Task: estimate the PET-OMat-S (machine-learned potential) result for Zr3Si3N8 in R3, No. 146.
Answer: G_VRH 73.99 GPa, Young's modulus (Voigt–Reuss–Hill average) 190.7 GPa, elastic stiffness c11 218.0 GPa, elastic stiffness c12 91.68 GPa, elastic stiffness c13 104.2 GPa and elastic stiffness c33 352.0 GPa

Task: estimate the DFT-PBEsol result for CdCO3 in R-3c (on the lattice of ZnCO3).
Answer: direction-averaged hole mass m_h (harmonic mean) 1.401 mₑ

Q: What does OFR2 give for YSc2Au3 in P4/mmm?
A: The mean atomic volume is 20.1 Å^3/atom.

Q: What does MACE-MPA-0 (machine-learned potential) give for Co3AlS4 in I-42m, No. 121?
A: The minimum optical phonon frequency ω_min at the Γ point (imaginary modes negative) is 49.97 cm-1.

Q: What does DFT-r2SCAN give for Sr2MgAsPO8 in R3m, No. 160?
A: The direction-averaged hole mass m_h (harmonic mean) is 5.013 mₑ and the median energy of optical transitions is 11.64 eV.

Q: What does DFT-r2SCAN give for GaAl4As2Sb3 in I-4m2, No. 119 (remark: doubtful)?
A: The average electron effective mass is 0.25 mₑ.

In the lab, unstrained C6Al2Cl10N2S4 (P-1) shows a volume of 22.63 Å³/atom (293 K, diffraction).
Task: estimate the rVV10 result for C6Al2Cl10N2S4 in P-1, No. 2 (-1% uniaxial strain along [001]).
Answer: mean atomic volume 21.6 Å^3/atom

Q: What does rVV10 give for HfTiTe4 in Imma, No. 74?
A: The mean atomic volume is 30.3 Å^3/atom.

Q: What does EAM (force field) give for Fe3Ni in Immm (at 2 GPa)?
A: The mean atomic volume is 11.1 Å^3/atom.

Task: estimate the MACE-MPA-0 (machine-learned potential) result for Zr2MnNi2 in Immm, No. 71 (remark: without LO-TO splitting).
Answer: highest-frequency Γ mode without LO–TO splitting 270 cm-1

When unstrained Sr2IrO4 (I41/acd) is measured, the ordered moment is 0.3 μB (for Ir).
Q: What does HLE16 give for Sr2IrO4 in P4/mmm (-1% biaxial strain in the (100) plane)?
A: The maximum spin magnetic moment on a single atom is 1.624 Bohr magnetons.

Q: What does SevenNet-0 (machine-learned potential) give for Ba4NiAgO8 in Cmmm, No. 65?
A: The minimum optical phonon frequency ω_min at the Γ point (imaginary modes negative) is 76.83 cm-1.